1. Mg5ZnO6 (Cmmm), -1% biaxial strain in the (001) plane: DFT (LDA) calculated direct band gap 3.918 eV
2. CuAgCl2 (P-4m2): hybrid DFT (HSE06) calculated direct band gap 2.692 eV
3. GeS, sheet, -1.2% biaxial strain in its plane: HSE06@PBE calculated direct band gap 1.885 eV
4. ottemannite Sn2S3 (Pnma), +1.5% shear strain between [010] and [001]: hybrid DFT (HSE06) calculated direct band gap 1.165 eV
5. BaCaHf2O6 (P4/mmm), on the lattice of BaSrHf2O6: HSE06@PBE calculated direct band gap 5.483 eV
6. TlSbI4 (Cmmm): GW (G0W0 from PBE) calculated direct band gap 1.305 eV
7. ZnWO4 (P2/c): HSE06@PBE calculated direct band gap 4.777 eV
8. Mo2W2S5Se3 (Cm), +6.75% shear strain between [001] and [010]: GW (G0W0 from PBE) calculated direct band gap 1.659 eV
9. CaLi2GeO4 (I-42m), -1.5% biaxial strain in the (001) plane: GW (G0W0 from PBE) calculated direct band gap 6.796 eV
10. ordered Mg0.5Cd0.5I2, 2D slab: PBE0 calculated direct band gap 4.303 eV
11. cristobalite-like GeSe2 (I-42d): DFT (r2SCAN) calculated direct band gap 1.716 eV [experimental value: GeSe2 (P21/c): band gap = 2.5 eV (crystalline)]
12. BaCaTi2O6 (P4/mmm), at 4 GPa: DFT-PBE calculated direct band gap 2.072 eV
13. Ta2HfMgO8 (C2): HSE06@PBE calculated direct band gap 5.795 eV
14. NaGeN (P63mc): PW91 calculated direct band gap 1.820 eV
15. TiSnBa2O6 (P4/mmm), at 8 GPa: vdW-DF calculated direct band gap 2.580 eV
16. SiO2 (P6222): HSE06@PBE calculated direct band gap 7.638 eV [experimental value: SiO2 (P42/mnm): optical gap = 8.75 eV (single crystal, 290 K, optical absorption threshold)]